Al2 Ge1 N4 Zn1 (Pc, #7)
functional: DFT-r2SCAN
bulk modulus: 199 GPa

Ag3 La1 S3 (R-3, #148), carriers: electrons
functional: HSE06 with spin-orbit coupling where it matters, over all directions
mean electron mass: 0.28 electron masses

LiMn2Al8 (Pbam)
functional: DFT-r2SCAN
mean surface energy of the equilibrium shape: 1.17 J/m²
share of the equilibrium shape on its main form of face: 21 %
flatness of the equilibrium shape: 1.09
elongation of the equilibrium shape: 1.07
sphericity of the equilibrium shape: 0.96
formation energy of a 5 nm particle: 0.047 eV per atom

InGaTe (P21/m)
functional: DFT-r2SCAN
net moment: 0.0 μB per atom

Lu2 O5 Zr1 (P-1, #2)
functional: DFT-r2SCAN
volume: 13 Å³ per atom

Ba7Fe7F34 (C2/m), (11-1) surface
functional: DFT-r2SCAN
surface energy: 0.6 J/m²

Al2 Be1 N4 Si1 (I-42m, #121), neutral N vacancy (VN)
functional: DFT-r2SCAN
change of the net moment by a vacancy: 1 μB

Sc3SiS2 (C2/m)
functional: r2SCAN+rVV10
energy of formation: -1.7 eV per atom

Cu1 Ga2 Li2(01-18) (R-3m, #166)
functional: DFT-r2SCAN
work function: 3.6 eV

Cd2 O8 Ti3 (C2/m, #12)
functional: DFT-r2SCAN
shear modulus: 37 GPa
Young's modulus: 103 GPa

FeMoO4Cl (P4/nmm)
functional: r2SCAN+U+rVV10
density: 3.69 g/cm³
energy above competing phases: 11 meV/atom

Mo2 Ni1 P1(11-1) (C2/m, #12), no spin
functional: DFT-r2SCAN
surface energy: 2.4 J/m²

La2 Ni1 Sb2 (P63/mmc, #194)
functional: DFT-PBEsol
density: 7.13 g/cm³
energy above competing phases: 13 meV/atom
states at Fermi level: 0.22 per eV per atom

silver arsenate (P-43n, #218)
functional: DFT-HSE06
volume: 15 Å³ per atom
observed: volume 14.31 Å³/atom (diffraction)

Sc2PS (R-3m)
functional: DFT-r2SCAN
volume: 18 Å³ per atom

chalcopyrite TlCuTe2
functional: DFT-HSE06
remark: without spin-orbit coupling
calculated band gap: 0.1 eV
observed: TlCuTe2 (phase not stated): band gap 0.9 eV